First-principles data

At the r2SCANh level, YAP (yttrium orthoaluminate) shows an elastic constant C33 of 398 GPa, an elastic constant C44 of 151 GPa and an elastic constant C66 of 175 GPa.
At the AFQMC level, alpha-beryllium hydride (space group Ibam) (on the r2SCAN structure) shows a cohesive energy of 2.86 eV per atom.
According to MS2, rock-salt cobalt(II) oxide (space group Fm-3m) has a volume of 9.5 Å³/atom. In the lab, it shows a volume of 9.71 Å³/atom (diffraction).
According to HSEsol, rock-salt potassium hydride has a volume of 22.0 Å³/atom. Measurements on it find a volume of 23.15 Å³/atom (diffraction).
According to BLYP, the cerium cobalt boride CeCo3B2 (space group P6/mmm) has a net magnetic moment of 0.00 μB/atom.
According to revPBE+D3, chalcopyrite cadmium silicon arsenide (space group I-42d) (remark: of the electrons alone, at long wavelengths) has a refractive index of 3.57 and a birefringence of 0.0216.
At the r2SCANh level, Zn2MoO4(TeO3) (space group P2_1) (on the r2SCAN structure) shows a calculated band gap of 4.62 eV.
According to DFT (PBEsol), lacunar spinel AlV4S8 (space group F-43m) has a volume of 16.5 Å³/atom.
According to HSE06 hybrid DFT, thallium lead iodide (space group Cmcm) has a lattice constant a of 4.694 Å, a lattice constant b of 15.369 Å and a lattice constant c of 11.924 Å. As measured, it has a = 4.625, b = 14.885, c = 11.857 Å (diffraction, on the paper's own axes).
According to revTPSS, rhombohedral perovskite cesium germanium iodide has a lattice constant a of 8.421 Å and a lattice constant c of 10.685 Å. Experimentally, it has a = 8.358, c = 10.61 Å (293 K, diffraction).
At the DFT-LDA level, the cesium thulium cadmium telluride CsTmCdTe3 (space group Cmcm) shows a lattice constant a of 4.361 Å, a lattice constant b of 16.340 Å and a lattice constant c of 11.400 Å. In the lab, it shows a = 4.457, b = 16.824, c = 11.696 Å (293 K, diffraction, on the paper's own axes).
At the HSE06, corrected for spin-orbit coupling level, anglesite (lead sulfate) (space group Pnma) shows a calculated least direct gap of 5.22 eV.